Simulation summary

When PbTiGeO5 (space group C2/c) (at 8 GPa) is calculated with HSE06 hybrid DFT, the onset of the high-absorption region (α ≥ 10/μm) is 3.753 eV, the R(589 nm) is 15.66 %, the n(589 nm) is 2.310, the optical constant k at λ = 589 nm is 0.000, the n(193 nm) is 2.290 and the optical constant k at λ = 193 nm is 0.918.
We ran r2SCAN meta-GGA on Li2TlAsS4 (space group I-42m) (+1% (100) biaxial strain) and found that its onset of the high-absorption region (α ≥ 10/μm) is 3.189 eV, its R(589 nm) is 21.29 %, its n(589 nm) is 2.711, its optical constant k at λ = 589 nm is 0.074, its n(193 nm) is 2.246 and its optical constant k at λ = 193 nm is 1.913.
We ran WC on NaGaTe2 (space group P-4m2) (using the AgGaTe2 cell parameters) and found that its onset of the high-absorption region (α ≥ 10/μm) is 2.376 eV, its R(589 nm) is 25.02 %, its n(589 nm) is 2.931, its optical constant k at λ = 589 nm is 0.428, its n(193 nm) is 1.586 and its optical constant k at λ = 193 nm is 2.291.
When K2NaYCl6 (space group R-3) (+3% (0001) biaxial strain) is calculated with DFT (PBEsol), the onset of the high-absorption region (α ≥ 10/μm) is 5.341 eV, the R(589 nm) is 7.639 %, the n(589 nm) is 1.764, the optical constant k at λ = 589 nm is 0.000, the n(193 nm) is 1.562 and the optical constant k at λ = 193 nm is 0.388.
We ran r2SCAN meta-GGA on Ga2GeS5 (space group Cmcm) and found that its onset of the high-absorption region (α ≥ 10/μm) is 2.199 eV, its R(589 nm) is 27.41 %, its n(589 nm) is 3.163, its optical constant k at λ = 589 nm is 0.314, its n(193 nm) is 2.157 and its optical constant k at λ = 193 nm is 1.668.
When FrKGaAgCl6 (space group F-43m) is calculated with TM, the onset of the high-absorption region (α ≥ 10/μm) is 3.203 eV, the R(589 nm) is 13.35 %, the n(589 nm) is 2.148, the optical constant k at λ = 589 nm is 0.073, the n(193 nm) is 2.131 and the optical constant k at λ = 193 nm is 0.549.
When CdTiSi2O7 (space group C2) (using the CdZrSi2O7 cell parameters) is calculated with DFT (PBEsol), the onset of the high-absorption region (α ≥ 10/μm) is 2.969 eV, the R(589 nm) is 14.47 %, the n(589 nm) is 2.228, the optical constant k at λ = 589 nm is 0.000, the n(193 nm) is 1.748 and the optical constant k at λ = 193 nm is 0.700.
When Li2SrGeSe4 (space group I-42m) (at 0.5 GPa) is calculated with HSE06 hybrid DFT, the onset of the high-absorption region (α ≥ 10/μm) is 3.860 eV, the R(589 nm) is 17.31 %, the n(589 nm) is 2.425, the optical constant k at λ = 589 nm is 0.000, the n(193 nm) is 2.651 and the optical constant k at λ = 193 nm is 1.817.
When CaLa2TiO6 (space group R-3) is calculated with DFT (PBEsol), the onset of the high-absorption region (α ≥ 10/μm) is 3.571 eV, the R(589 nm) is 17.66 %, the n(589 nm) is 2.450, the optical constant k at λ = 589 nm is 0.000, the n(193 nm) is 2.398 and the optical constant k at λ = 193 nm is 0.992.
We ran EV93 on wurtz-stannite Cu2HgSiSe4 and found that its onset of the high-absorption region (α ≥ 10/μm) is 1.732 eV, its R(589 nm) is 31.29 %, its n(589 nm) is 3.342, its optical constant k at λ = 589 nm is 0.776, its n(193 nm) is 2.138 and its optical constant k at λ = 193 nm is 1.827.
We ran r2SCAN50 on MoSbF6 (space group R-3) and found that its onset of the high-absorption region (α ≥ 10/μm) is 7.957 eV, its R(589 nm) is 4.305 %, its n(589 nm) is 1.524, its optical constant k at λ = 589 nm is 0.000, its n(193 nm) is 1.650 and its optical constant k at λ = 193 nm is 0.000.
When SbF3 (space group P63/mmc) is calculated with HSE06 hybrid DFT, the onset of the high-absorption region (α ≥ 10/μm) is 5.558 eV, the R(589 nm) is 10.11 %, the n(589 nm) is 1.932, the optical constant k at λ = 589 nm is 0.000 and the optical constant k at λ = 193 nm is 0.865. Experiment gives SbF3 (Ama2) a refractive index of 1.587 (powder, at 589 nm, least principal value, grain immersion in white light).
We ran DFT (PBEsol) on Ag2ZnSiO4 (space group I-4) and found that its onset of the high-absorption region (α ≥ 10/μm) is 3.383 eV, its R(589 nm) is 13.47 %, its n(589 nm) is 2.125, its optical constant k at λ = 589 nm is 0.240, its n(193 nm) is 2.172 and its optical constant k at λ = 193 nm is 0.799.
When In3GaAl2As6 (space group Cm) is calculated with r2SCAN meta-GGA, the onset of the high-absorption region (α ≥ 10/μm) is 2.142 eV, the R(589 nm) is 35.72 %, the n(589 nm) is 3.922, the optical constant k at λ = 589 nm is 0.421, the n(193 nm) is 1.285 and the optical constant k at λ = 193 nm is 2.653.
When KInC2O6 (space group R-3) is calculated with mBEEF, the onset of the high-absorption region (α ≥ 10/μm) is 5.306 eV, the R(589 nm) is 5.994 %, the n(589 nm) is 1.648, the optical constant k at λ = 589 nm is 0.000, the n(193 nm) is 1.821 and the optical constant k at λ = 193 nm is 0.329.
When Sr8SnPbO12 (space group R-3) (-1% uniaxial strain along [11-20]) is calculated with r2SCAN meta-GGA, the onset of the high-absorption region (α ≥ 10/μm) is 3.562 eV, the R(589 nm) is 11.71 %, the n(589 nm) is 2.041, the optical constant k at λ = 589 nm is 0.000, the n(193 nm) is 2.126 and the optical constant k at λ = 193 nm is 0.941.